Simulation summary

## (100)-oriented orthorhombic Cu3Sn surface (space group Pmmn), 8.7 Å thick
LDA results
remark: doubtful: it includes the strain energy of another functional's geometry
surface energy γ: 1.54 J/m²

## rhombohedral InGaO3 (space group R3c)
r²SCAN results
a: 5.265 Å
lattice constant c: 13.82 Å

## NaCl-type gallium nitride, neutral native N interstitial, supercell of 32 atoms
WC results
remark: doubtful: the moment doesn't fit the electron count, so bands are partly filled on this k-mesh
net μ_spin per cell: 0.561 μB
largest on-site spin moment: 0.134 μB

## MoP (space group P-6m2), (11-20) surface, 4.8 Å film
PBE results
remark: doubtful: it includes the strain energy of another functional's geometry
surface energy γ: 2.33 J/m²

## rhombohedral NiClI (space group R3m), 2D sheet, 3 monolayers
LDA+U results
largest on-site spin moment: 1.476 μB

## Si3C2Sn (space group Cm)
rev-vdW-DF2 results
E_f: 0.57 eV atom⁻¹

## tetragonal SnCuO2 (space group P4mm)
optB88-vdW results
remark: doubtful
mean density of states in a window of roughly ±0.4 eV centred on E_F: 0.354 states/eV per atom

## BiSb3Te6, sheet
LDA results
a: 4.212 Å
b: 7.319 Å
thickness excluding van der Waals radii: 7.354 Å

## monoclinic tin tetrachloride (space group P2/c)
SevenNet-0+D3(BJ) (machine-learned potential) results
mean atomic volume: 26.9 Å3/atom

## (110)-oriented molybdenum surface, 6.6 Å thick
PBEsol results
mean density of states in a window of roughly ±0.2 eV centred on E_F: 0.980 states/eV per atom

## InBP2 (space group R3m), (11-20) surface, 7.3 Å film
PBE results
calculated band-gap energy: 0.61 eV

## monoclinic Sc2InGaO6 (space group Cm), O-site F (next to 1 Ga), 1/18 substitution
r2SCAN+D3(BJ) results
remark: doubtful: this method may have relaxed the cell to another structure than the given one
calculated largest gap near E_F: 2.920 eV
calculated energy separation between the highest filled and lowest empty states: 0.190 eV

## (10-10)-oriented hexagonal K2HgAs surface (space group P63/mmc), 13.5 Å thick
PBE results
remark: doubtful
workfunction: 2.09 eV

## Ga8Te3SeS4, 2D sheet
GLLB-SC results
hole effective mass m_h* harmonically averaged over directions: 0.207 m_e

## (001)-oriented orthorhombic SrCaSi surface (space group Pnma), 9.0 Å thick
PBE results
VBM depth below vacuum: 1.56 eV

## rhombohedral molybdenum disulfide, 2D sheet, 2 monolayers
non-SCC DFTB+LJ (tight binding) results
calculated band-gap energy: 1.95 eV

## monoclinic InGaAlAsSb2 (space group Cm)
MACE-MPA-0 (machine-learned potential) results
Hill shear modulus: 24.47 GPa
Hill-averaged Young's modulus: 63.12 GPa
highest phonon frequency at q = 0 for the cell used in the calculation: 314.5 cm-1
ΔE_mix vs. Cm Ga2AlAsSb2 and Cm In2AlAsSb2: -5.300 meV/atom
Poisson's ratio from the Hill-averaged bulk and shear moduli: 0.290
estimated Vickers hardness (empirical correlation): 3.695 GPa

## monoclinic Ga4Al2As5N (space group Pm), Ga-site Sn (site 2 of 4), 1/8 substitution
PET-MAD-S 1.6 (machine-learned potential) results
substitution energy E_sub: 1.07 eV

## (100)-oriented Ruddlesden-Popper rubidium tetrachlorocadmate surface, 7.8 Å thick
PBEsol results
calculated band-gap energy: 3.14 eV

## orthorhombic titanium orthosilicate (space group Cmmm)
HSEsol results
calculated band-gap energy: 2.59 eV

## orthorhombic Nb2GeSe (space group Imm2)
PBE results
average band velocity magnitude at E_F: 2.838 10⁵ m/s

## tetragonal indium (space group I4/mmm)
PBE results
mean density of states in a window of roughly ±0.4 eV centred on E_F: 0.428 states/eV per atom
ħω_p (directional average): 10.79 eV
intraband plasma frequency ω_p (E ∥ ab): 10.94 eV
unscreened plasma frequency along c: 10.50 eV
mean ρ_0 × λ over crystal directions: 6.759 10⁻¹⁶ Ω m²
in-plane ρλ product: 6.570 10⁻¹⁶ Ω m²
experimental value: plasma energy 10.9 eV (unrestricted Drude plus two-Lorentz fit)

## tetragonal zirconium titanate (space group I-4m2)
PET-MAD-S 1.6+D3(BJ) (machine-learned potential) results
mean atomic volume: 12.8 Å3/atom

## monoclinic In4TeSeS2 (space group Pm)
rev-vdW-DF2 results
mean atomic volume: 30.1 Å3/atom